TPSS gives tetragonal Pt5Mg [P4/mmm] (lattice parameters set to Pt5Ag values) an average DOS within approximately ±0.2 eV of the Fermi level of 1.217 states/eV per atom.
GGA-PBEsol gives rhombohedral NaLaHf2O6 [R3] a theoretical density of 7.733 g/cc, a mean nearest-neighbour (NN) spacing of 2.120 Å, a unit-cell edge length a of 5.700 Å and an average bond length from Hf to its 6 closest atoms of 2.077 Å.
vdW-DF3-opt2 gives hexagonal Ba2CuAu [P6_3/mmc] a mean atomic volume of 36.5 Å3/atom.
MS1 predicts that tetragonal TaTiZnGa [I-4m2] has a ΔE_f of -0.29 eV per atom.
GGA-PBEsol predicts that tetragonal LuScCu2O2Se2 [P4mm] (remark: doubtful) has an ε_s of 27.1.
r²SCAN predicts that tetragonal MgCuAl [I4mm] has a ΔE_f of -0.09 eV per atom.
OFR2 gives CrB-type niobium monoboride (+1.6% (001) biaxial strain) an average DOS within approximately ±0.2 eV of the Fermi level of 0.247 states/eV per atom, a Fermi velocity averaged over the Fermi surface of 5.833 10⁵ m/s, a total energy per atom referenced to zero strain of 9.903 meV per atom and a half-trace of the in-plane stress tensor (compression negative) of 8.700 GPa.
GGA-PBEsol gives cubic GaSc2Au [Fm-3m] a calculated energy band gap of 0.00 eV.
SCAN gives tetragonal LaFeMnSi2 [I-4m2] a magnetization M of 1.14 μ_B/atom.
GAM predicts that CuAgIn2S4 [I-4] has a lowest optical-branch frequency at the BZ center (negative for an imaginary mode) of 50.87 cm-1.
HSE predicts that rhombohedral V2Cu2C [R-3m] has a ΔE_f of -0.20 eV per atom.
SOGGA gives B2 AuMg [Pm-3m] (+2.25% (001) biaxial strain) an average DOS within approximately ±0.2 eV of the Fermi level of 0.280 states/eV per atom, a Fermi velocity averaged over the Fermi surface of 13.40 10⁵ m/s, a total energy per atom referenced to zero strain of 2.848 meV per atom and a half-trace of the in-plane stress tensor (compression negative) of 1.549 GPa.
HSE06+D3(BJ) gives monoclinic ordered Si0.5Ge0.5S2 [P2_1] an electron effective mass m* of 0.82 m_0.
HSE predicts that tetragonal La2Co2AlSi [P4mm] has an average DOS within approximately ±0.2 eV of the Fermi level of 0.369 states/eV per atom.
vdW-DF2 predicts that Sr3Sb2O8 [R-3m] has an electron effective mass m* of 0.36 m_0.
PET-MAD-S 1.6+D3(BJ) (machine-learned potential) gives rhombohedral Ga3AlBP5 [R3m] (under uniaxial strain of -0.75% in the [11-20] direction) a total energy per atom referenced to zero strain of 0.491 meV per atom and a longitudinal stress in uniaxial tension (+) or compression (−) of -1.138 GPa.
HSEsol+SOC predicts that In3GaBi4 [I-42m] has a calculated energy band gap of 0.00 eV.
SevenNet-0 (machine-learned potential) predicts that ZnSnSe3 [R-3] (remark: without LO-TO splitting) has a highest-frequency Γ mode without LO–TO splitting of 205 cm-1.
PET-MAD-S 1.6+D3(BJ) (machine-learned potential) predicts that orthorhombic ordered K0.75Rb0.25Br [Cmmm] has a ΔE_f of -2.16 eV per atom.
DFT-LDA gives trigonal HfNi2P2 [P-3m1] a ΔE_f of -0.96 eV per atom.
TM predicts that tetragonal Ni6SiGa [P4/mmm] has a calculated energy band gap of 0.00 eV.
HSE gives triclinic calcium pyrovanadate [P-1] (+2% biaxial (001) strain at constant perpendicular cell length) a calculated minimum vertical band gap of 4.491 eV. Experiment gives unstrained Ca2V2O7 (P-1) a band gap of 2.67 eV (powder, UV-visible absorption edge).
HSE gives YNi2Si2 [I4/mmm] (+1% biaxial strain in the (110) plane) a mean atomic volume of 14.9 Å3/atom. Experimentally, unstrained YNi2Si2 (I4/mmm) has a volume of 14.97 Å³/atom (diffraction).
r²SCAN gives triclinic ordered LiTa0.5Nb2.5O8 [P1] (remark: without LO-TO splitting) a highest-frequency Γ mode without LO–TO splitting of 894 cm-1.